We ran DFT-PBEsol on WHfO5 (Pm) ((100) in-plane biaxial strain of +3%, no out-of-plane cell relaxation) and found that its energy difference ΔE with respect to the unstrained lattice is 24.88 meV per atom and its mean biaxial stress (tension positive) is 9.776 GPa.
When YSc2In2N5 (Imm2) is calculated with PET-MAD-S 1.6 (machine-learned potential), the compression modulus is 185 GPa.
We ran MACE-MPA-0 (machine-learned potential) on NiCoSi4 (R-3m) (uniaxial strain ∥ [0001]: +1.5%) and found that its mean atomic volume is 13 Å^3/atom.
We ran DFT-PBE on CoPr3Ge3 (C2/m) and found that its a-axis lattice constant is 11.22 Å, its cell parameter along the b axis is 4.354 Å, its cell parameter along the c axis is 14.30 Å and its interaxial angle β in the conventional cell is 111.1 °.
We ran DFT-PBE on Mg3Zn2O5 (C2/m) (-1.6% biaxial strain in the (001) plane) and found that its a-axis lattice constant is 9.894 Å, its cell parameter along the b axis is 2.983 Å, its cell parameter along the c axis is 7.437 Å, its ρ is 4.886 g/cc, its average nearest-neighbour interatomic distance is 2.107 Å and its minimum distance from Mg to its nearest neighbors is 2.095 Å.
We ran MACE-MPA-0 (machine-learned potential) on Ta2ScYO8 (C2) and found that its minimum optical phonon frequency ω_min at the Γ point (imaginary modes negative) is 97.19 1/cm.
When Mg3ZnS3Se (Pmm2) (-3% biaxial strain in the (001) plane) is calculated with GLLB-SC (remark: doubtful), the hole conductivity effective mass (directional harmonic mean) is 0.887 m₀.
When Ti5Mo2C3N4 (Imm2) (-1.5% biaxial strain in the (100) plane) is calculated with DFT-PBEsol, the mean atomic volume is 9 Å^3/atom.
When GaAlPAs (P3m1) (+1% biaxial strain in the (0001) plane, other dimensions held) is calculated with DFT-PBEsol (remark: without LO-TO splitting), the maximum zone-center phonon frequency (no LO-TO splitting) is 419 1/cm.
When Zr2HfN3 (P-3m1) is calculated with DFT-PBEsol, the formation enthalpy is -2.0 eV atom⁻¹.
When Zn2SbBr (R-3m) is calculated with DFT-PBE, the formation enthalpy is -0.2 eV atom⁻¹.
When HfPbO3 (R3m) ((0001) in-plane biaxial strain of +2%, no out-of-plane cell relaxation) is calculated with DFT (LDA), the energy difference ΔE with respect to the unstrained lattice is 12.53 meV per atom and the mean biaxial stress (tension positive) is 7.180 GPa.
We ran DFT-PBEsol on Al5B2P7 (Imm2) (-1.5% biaxial strain in the (001) plane) and found that its hole conductivity effective mass (directional harmonic mean) is 0.415 m₀, its energy difference ΔE with respect to the unstrained lattice is 4.303 meV per atom and its mean biaxial stress (tension positive) is -2.626 GPa.
When WZrSe5 (I4mm) is calculated with DFT-PBEsol, the N(E) within ~0.2 eV of E_F is 0.562 states/eV per atom.
When SnAlCr4C2 (P-6m2) ((0001) in-plane biaxial strain of +2.4%, no out-of-plane cell relaxation) is calculated with PET-OMat-S (machine-learned potential), the energy difference ΔE with respect to the unstrained lattice is 12.81 meV per atom and the mean biaxial stress (tension positive) is 6.652 GPa.
When SrLi4Te2Br2 (P4/mmm) is calculated with GW (G0W0@PBE), the theoretical lowest direct bandgap is 3.972 eV.
When Ba3WS6 (Fm-3m) is calculated with PET-MAD-S 1.6 (machine-learned potential), the mean atomic volume is 29 Å^3/atom.
We ran DFT-PBE on TiSiO4 (Cmmm) (-0.8% biaxial strain in the (001) plane) and found that its longest center-to-vertex distance in the Ti coordination polyhedron is 1.999 Å and its ε_zz (z normal to the (001) plane) is 0.469 %.
We ran rev-vdW-DF2 on InBN2 (P-62m) (remark: doubtful) and found that its hole conductivity effective mass (directional harmonic mean) is 0.694 m₀.
We ran DFT-PBEsol on a sheet of ScSbSeTe2 (remark: without LO-TO splitting) and found that its maximum zone-center phonon frequency (no LO-TO splitting) is 246 1/cm.
We ran r2SCANh on TiZrPb2O6 (I4/m) and found that its theoretical lowest direct bandgap is 3.446 eV.
When cubic CdCsCl3 (Pm-3m) is calculated with DFT-PBEsol, the formation enthalpy is -1.5 eV atom⁻¹. In the lab, CdCsCl3 (6-layer polytype, P63/mmc) shows a formation enthalpy of -873 kJ/mol (powder, 298.1 K, solution calorimetry).
When Ti3NbO8 (P2/m) (applied [010]–[001] shear of +4.5%) is calculated with DFT-r2SCAN (remark: doubtful), the N(E) within ~0.4 eV of E_F is 0.330 states/eV per atom.
When TaSiC2 (P-4m2) is calculated with DFT-PBE, the mean atomic volume is 13 Å^3/atom.